{"compound": "F2GePb2Te2", "space_group": "P-4m2, No. 115", "method": "hybrid DFT (HSE06)", "remark": "without LO-TO splitting", "highest optical phonon frequency at Γ [1/cm]": 230}
{"compound": "Cd3MgSe4", "space_group": "I-42m", "method": "PET-OMAD-S (machine-learned potential)", "remark": "without LO-TO splitting", "highest optical phonon frequency at Γ [1/cm]": 273}
{"compound": "Ge3Pb", "space_group": "I-42d, No. 122", "system": "lattice fixed to that of SnGe3", "method": "DFT-PBEsol", "remark": "without LO-TO splitting", "highest optical phonon frequency at Γ [1/cm]": 280}
{"compound": "Hf4SeTe3", "space_group": "C2, No. 5", "method": "SG4", "remark": "without LO-TO splitting", "highest optical phonon frequency at Γ [1/cm]": 219}
{"compound": "AsF5K2", "space_group": "I4mm, No. 107", "method": "DFT-PBEsol", "remark": "without LO-TO splitting", "highest optical phonon frequency at Γ [1/cm]": 612}
{"compound": "Ba4PBiO", "space_group": "I4mm", "system": "+2.25% shear strain between [100] and [001]", "method": "hybrid DFT (HSE06)", "remark": "without LO-TO splitting", "highest optical phonon frequency at Γ [1/cm]": 285}
{"compound": "CdPPt5", "space_group": "P4/mmm, No. 123", "method": "DFT-PBEsol", "remark": "without LO-TO splitting", "highest optical phonon frequency at Γ [1/cm]": 336}
{"compound": "Al2As5Ga2In", "space_group": "Cm, No. 8", "system": "under biaxial strain of +2.4% in the (010) plane", "method": "hybrid DFT (HSE06)", "remark": "without LO-TO splitting", "highest optical phonon frequency at Γ [1/cm]": 349}
{"compound": "SrMgZnN2", "space_group": "I4mm", "method": "DFT (r2SCAN)", "remark": "without LO-TO splitting", "highest optical phonon frequency at Γ [1/cm]": 741}
{"compound": "HfLuO6Sb", "space_group": "P312, No. 149", "method": "DFT-PBEsol", "remark": "without LO-TO splitting", "highest optical phonon frequency at Γ [1/cm]": 659}
{"compound": "AgBaP3Si2", "space_group": "P2_1/m, No. 11", "system": "lattice fixed to that of BaCuSi2P3", "method": "DFT-PBEsol", "remark": "without LO-TO splitting", "highest optical phonon frequency at Γ [1/cm]": 521}
{"compound": "BeSe3Zn2", "space_group": "P3m1, No. 156", "system": "at 1 gigapascals", "method": "DFT (r2SCAN)", "remark": "without LO-TO splitting", "highest optical phonon frequency at Γ [1/cm]": 526, "lab value": "BeSe3Zn2 (alloy, F-43m) at ambient pressure: highest zone-centre phonon 466 cm⁻¹ (Raman backscattering)"}
{"compound": "CaF2-type nickel disilicide", "system": "under biaxial strain of +0.75% in the (110) plane", "method": "optPBE-vdW", "remark": "without LO-TO splitting", "highest optical phonon frequency at Γ [1/cm]": 303}
{"compound": "IrSrZn2", "space_group": "R3m, No. 160", "system": "under biaxial strain of -1.5% in the (0001) plane", "method": "DFT (r2SCAN)", "remark": "without LO-TO splitting", "highest optical phonon frequency at Γ [1/cm]": 245}
{"compound": "BaMgGa3", "space_group": "I-4m2", "method": "PET-OMAD-S (machine-learned potential)", "remark": "without LO-TO splitting", "highest optical phonon frequency at Γ [1/cm]": 221}
{"compound": "HfMoNi6", "space_group": "P-6m2, No. 187", "method": "PET-OMat-S (machine-learned potential)", "remark": "without LO-TO splitting", "highest optical phonon frequency at Γ [1/cm]": 258}
{"compound": "C2CdNiO6", "space_group": "R-3, No. 148", "system": "under biaxial strain of +2% in the (0001) plane", "method": "SevenNet-0 (machine-learned potential)", "remark": "without LO-TO splitting", "highest optical phonon frequency at Γ [1/cm]": 1339}
{"compound": "CaNi2P2", "space_group": "I4/mmm, No. 139", "method": "PET-OMAD-S (machine-learned potential)", "remark": "without LO-TO splitting", "highest optical phonon frequency at Γ [1/cm]": 372}
{"compound": "MgPdTe", "space_group": "F-43m, No. 216", "method": "DFT (r2SCAN)", "remark": "without LO-TO splitting", "highest optical phonon frequency at Γ [1/cm]": 196}
{"compound": "Ga2O6Sr3", "space_group": "I4/mmm, No. 139", "method": "DFT (r2SCAN)", "remark": "without LO-TO splitting", "highest optical phonon frequency at Γ [1/cm]": 652}
{"compound": "D022 vanadium trialuminide", "system": "uniaxial [100] strain of +1.6%", "method": "hybrid DFT (HSE06)", "remark": "without LO-TO splitting", "highest optical phonon frequency at Γ [1/cm]": 392}
{"compound": "RbScC2O6", "space_group": "R-3", "method": "DFT (r2SCAN)", "remark": "without LO-TO splitting", "highest optical phonon frequency at Γ [1/cm]": 1423}
{"compound": "Li2AgBiS4", "space_group": "I-42m", "method": "r²SCAN+D4", "remark": "without LO-TO splitting", "highest optical phonon frequency at Γ [1/cm]": 401}
{"compound": "Au2CaGa4Y", "space_group": "Amm2, No. 38", "method": "PET-OMat-S (machine-learned potential)", "remark": "without LO-TO splitting", "highest optical phonon frequency at Γ [1/cm]": 202}
{"compound": "Hf2O6Zr", "space_group": "Cm, No. 8", "method": "DFT-PBEsol", "remark": "without LO-TO splitting", "highest optical phonon frequency at Γ [1/cm]": 756}
{"compound": "strontium fluorosilicate", "space_group": "R-3, No. 148", "system": "lattice fixed to that of CaSiF6", "method": "DFT-PBEsol", "remark": "without LO-TO splitting", "highest optical phonon frequency at Γ [1/cm]": 696}
{"compound": "AlCoIrNb", "space_group": "F-43m, No. 216", "method": "PET-OMat-S (machine-learned potential)", "remark": "without LO-TO splitting", "highest optical phonon frequency at Γ [1/cm]": 285}
{"compound": "Al3InP2Sb2", "space_group": "Cm, No. 8", "system": "under biaxial strain of -2% in the (001) plane", "method": "hybrid DFT (HSE06)", "remark": "without LO-TO splitting", "highest optical phonon frequency at Γ [1/cm]": 447}
{"compound": "AgInO4Zn2", "space_group": "I-42m, No. 121", "system": "uniaxially strained by -3% along [110], zero transverse strain", "method": "DFT-PBEsol", "remark": "without LO-TO splitting", "highest optical phonon frequency at Γ [1/cm]": 573}
{"compound": "BBr2MgNaO3Zn", "space_group": "R3, No. 146", "method": "hybrid DFT (HSE06)", "remark": "without LO-TO splitting", "highest optical phonon frequency at Γ [1/cm]": 1299}
{"compound": "CuPd2Sn", "space_group": "I4/mmm, No. 139", "method": "DFT (r2SCAN)", "remark": "without LO-TO splitting", "highest optical phonon frequency at Γ [1/cm]": 191}
{"compound": "Cr3MnTa2", "space_group": "R-3m, No. 166", "system": "lattice fixed to that of Ta2V3Mn", "method": "DFT-PBEsol", "remark": "without LO-TO splitting", "highest optical phonon frequency at Γ [1/cm]": 351}